Simulation summary

Calculations on Cu2CdSnSe4 in Pmm2 with PBEsol yield a volume of 24.2 Å^3/atom. Experimentally, Cu2CdSnSe4 (I-42m) has a volume of 24.26 Å³/atom (diffraction). Calculations on the Co-Pd-Ni compound CoPd2Ni9 in I4/mmm, tetragonal (I4/mmm atomic arrangement with 56% mixed pairs) with r2SCAN yield a volume of 11.4 Å^3/atom. Calculations on Mn4NiC2As in P-6m2, hexagonal (biaxially strained by +1.6% in the (11-20) plane, cell otherwise fixed) with PBEsol yield a calculated band gap Eg of 0.00 eV. With HSE06, we obtain for Sm4SbSe3 in I4/mmm, tetragonal (biaxially strained by -3% in the (001) plane, cell otherwise fixed) a calculated band gap Eg of 0.00 eV. With PET-OMAD-S (machine-learned potential), we obtain for zirconium silicide (ZrSi2) in P6_222, hexagonal a volume of 16.2 Å^3/atom. Experiment gives ZrSi2 (Cmcm) a volume of 16.71 Å³/atom (diffraction). Calculations on the Fe-Co-Ni compound Fe3Co3Ni2 in P4mm, tetragonal (same cell size and shape as Fe3Co3Pt2) with r2SCAN yield a magnetization M of 2.01 μB per atom. With v2-sregTM, we obtain for Ba2Ag4CuGe3 in P-4m2 an electronic DOS in a window of about ±0.2 eV centered on the Fermi energy of 0.432 states/eV per atom. With HSE06, we obtain for Lu5SbBi4 in I4/m (on the lattice of Y5SbBi4) a calculated band gap Eg of 0.00 eV. With MACE-MPA-0 (machine-learned potential), we obtain for the Mn-Ag-Cu-Al compound MnAgCuAl in F-43m, cubic (+1% equibiaxial strain in (001)) a volume of 14.9 Å^3/atom. With PBEsol, we obtain for scandium indium aluminum oxide (ScInAl2O6) in Cm, monoclinic a Voigt–Reuss–Hill shear modulus of 42.02 GPa, a polycrystalline Young's modulus (Hill) of 116.7 GPa, a Poisson's ratio (Hill) of 0.388, a longitudinal wave velocity of the polycrystalline aggregate of 6.895 km s⁻¹ and a transverse sound velocity vt of the polycrystalline aggregate of 2.946 km s⁻¹. With optPBE-vdW, we obtain for the Rh-Mg compound Rh2Mg3 in P-3m1, trigonal a calculated band gap Eg of 0.00 eV. With PBEsol, we obtain for RbNbCl6 in C2/m (remark: doubtful: it relaxed to a cell whose proportions differ from the given one's by over 8%) a transverse sound velocity vt of the polycrystalline aggregate of 1.282 km s⁻¹ and a θD from elastic constants of 140.6 K. Calculations on AgRuNi2C in P4/mmm with HSE06 yield a volume of 11.7 Å^3/atom. With BEEF-vdW, we obtain for the Ti-Al compound TiAl6 in C2/m, monoclinic an electronic DOS in a window of about ±0.2 eV centered on the Fermi energy of 0.693 states/eV per atom. With BEEF-vdW, we obtain for Sc2AsTe in R-3m, rhombohedral ([11-20] axis strained uniaxially by +1%) an electronic DOS in a window of about ±0.2 eV centered on the Fermi energy of 0.519 states/eV per atom, a mean Fermi velocity ⟨vF⟩ of 4.167 10⁵ m/s, an elastic strain energy of 0.729 meV atom⁻¹ and an applied uniaxial stress (σ > 0 for tension) of 0.983 GPa. Calculations on the Rh-Pt compound RhPt5 in P4/mmm, tetragonal with LDA (remark: doubtful: it includes the strain energy of another functional's geometry) yield a heat of formation of 0.02 eV atom⁻¹.